Formula; Symmetry; Case; Functional; Remark; Result; experimental value
ordered Ga0.4Al0.6N; I4/mmm; at 6 GPa; PBE0; -; calculated min. direct gap 5.253 eV; Ga0.4Al0.6N (alloy, P63mc): band gap = 5.0 eV (film, 10 K, band-edge photoluminescence peak)
ordered CaZr0.5Ti0.5O3; C2/m; -; PBEsol; -; ΔE_f -3.29 eV atom⁻¹; -
lead tin selenide (Pb3Sn2Se5); Immm; -; HSE12s+SOC; doubtful: the gap is so narrow that the bands may be crossed or inverted; calculated min. direct gap 0.090 eV; -
ordered ZnS0.2Se0.8; R3m; -1.2% biaxial strain in the (11-20) plane; PBEsol; -; volume 21.4 Å^3/atom; -
HfCo2Ag; P4/mmm; -; BEEF-vdW; -; ΔE_f -0.02 eV atom⁻¹; -
BaLaNO; R3m; -; DD-RSH-CAM; -; calculated bandgap 2.44 eV; -
HfV3Ga2C2; P3m1; -; PBEsol; -; "elastic stiffness coefficient c33 299.0 GPa; elastic stiffness coefficient c44 133.5 GPa; ν (Hill average) 0.225; polycrystalline longitudinal sound velocity 6.415 km s⁻¹; speed of sound (shear waves, polycrystal) 3.823 km s⁻¹; θ_D^el 541.0 K"; -
ordered Cd0.75Hg0.25SnS; Cm; -; PET-OMat-S (machine-learned potential); -; θ_D^el 135.3 K; -
Ba-Pt compound Ba2Pt3; R-3m; -; BEEF-vdW; -; volume 29.7 Å^3/atom; -
ordered BaMgAl0.5Ga2.5; C222; -; r2SCAN+D3(BJ)-ATM; -; "density of states N(E) averaged over approximately E_F ± 0.4 eV 0.328 states/eV per atom; ΔH_mix relative to BaMgGa3 (I-4m2) and BaMgAl3 (I-4m2) -24.32 meV per atom"; -
ordered In2.5Ga0.5S4; I-4; -; PET-OMAD-S (machine-learned potential); -; "G_VRH 19.65 GPa; Young's modulus (Voigt–Reuss–Hill average) 51.76 GPa; elastic stiffness coefficient c11 75.12 GPa; elastic stiffness coefficient c12 34.17 GPa; elastic stiffness coefficient c13 34.95 GPa; elastic stiffness coefficient c33 66.01 GPa"; -
SnBrI; C2/m; -; DD-RSH-CAM; -; calculated min. direct gap 2.926 eV; -
brownmillerite Sr2In2O5; -; +0.8% uniaxial strain along [100]; r2SCAN; -; "energy difference ΔE with respect to the unstrained lattice 0.332 meV per atom; uniaxial stress (tension positive) 0.847 GPa"; -
SiO2; C2; +1.5% uniaxial strain along [100]; r2SCAN; without LO-TO splitting; highest optical phonon frequency at Γ 1199 cm⁻¹; unstrained SiO2 (rutile (stishovite), P42/mnm): highest zone-centre phonon = 967 cm⁻¹ (Raman scattering)
indium gold arsenide (In4AuAs5); Imm2; -; PBEsol; -; volume 27.3 Å^3/atom; -
ordered CdSe0.25Te0.75; Pm; -1.5% biaxial strain in the (001) plane, other dimensions held; bond-order (force field); without LO-TO splitting; highest optical phonon frequency at Γ 217 cm⁻¹; -
ordered CdW0.5Mo0.5N2; P-6m2; -; MACE-MPA-0 (machine-learned potential); without LO-TO splitting; highest optical phonon frequency at Γ 590 cm⁻¹; -
scandium niobium oxide (ScNbO4); P21/c; -; SevenNet-0+D3(BJ) (machine-learned potential); -; θ_D^el 594.8 K; -
ordered Cs0.5Rb1.5Te; P-4m2; -; rMS-RPBEl; -; harmonic average of the effective mass of holes over crystal directions 2.759 m_0; -
ordered Hf0.2Zr0.8Se2; P-3m1; +1% uniaxial strain along [11-20]; rVV10; without LO-TO splitting; highest optical phonon frequency at Γ 245 cm⁻¹; -
Mo-Cu-Al compound MoCuAl4; P4/mmm; -; PBEsol; -; "min. optical phonon freq. at Γ (imag. as negative) 150.0 cm⁻¹; basal-plane resistivity due to electron-phonon scattering at room temperature 23.31 μΩ·cm; e-ph resistivity at room temperature (I ∥ c) 23.66 μΩ·cm; electron-phonon coupling constant λ 0.414; electron mean free path λ (300 K) 6.784 nm"; -
Nb-V-Mo compound Nb3VMo4; P4/mmm; -; PBEsol; -; volume 15.7 Å^3/atom; -
Ir-Ru-Cu-Al compound IrRuCuAl; F-43m; -; HSE06; -; calculated bandgap 0.00 eV; -
InTeS; Cmcm; at 1.5 GPa; HISS; -; volume 25.3 Å^3/atom; -
CdMgSe2; P4/mmm; on the lattice of CdMgS2; PBEsol; -; density of states N(E) averaged over approximately E_F ± 0.2 eV 0.130 states/eV per atom; -
In2GaAl2P5; I-4m2; -; r2SCAN; without LO-TO splitting; highest optical phonon frequency at Γ 443 cm⁻¹; -
In3BP4; Amm2; -; PET-OMat-S (machine-learned potential); -; volume 22.3 Å^3/atom; -
CoNi3Pd2; P3m1; on the lattice of CoNi3Cu2; MACE-MPA-0 (machine-learned potential); without LO-TO splitting; highest optical phonon frequency at Γ 329 cm⁻¹; -
W2TiSiC4; P3m1; +2% biaxial strain in the (0001) plane, other dimensions held; BEEF-vdW; -; calculated bandgap 0.00 eV; -
Ir-Ni-Ag-Al compound Ir2NiAgAl4; Cmmm; -; PBEsol+DMFT; -; calculated bandgap 0.00 eV; -
ordered In0.5Al0.5Sb; R3m; -; r2SCAN+D3(BJ)+SOC; -; volume 31.7 Å^3/atom; -
Cd4HgS3Te2; R3m; +2.25% shear strain between [11-20] and [1-100]; PBEsol; without LO-TO splitting; highest optical phonon frequency at Γ 284 cm⁻¹; -